{"formula": "beta-tin silicon", "sg": "I41/amd", "xc": "optB88-vdW", "basal-plane ρλ [10⁻¹⁶ Ω m²]": 6.381, "ρλ product along [001] [10⁻¹⁶ Ω m²]": 6.385}
{"formula": "tetragonal perovskite potassium niobium oxide", "case": "-0.75% uniaxial strain parallel to [110]", "experiment": "unstrained KNbO3 (orthorhombic perovskite, Amm2): highest zone-centre phonon 601 cm⁻¹ (ceramic, Raman)", "xc": "r2SCAN meta-GGA", "remark": "without LO-TO splitting", "top zone-centre optical mode [cm-1]": 626}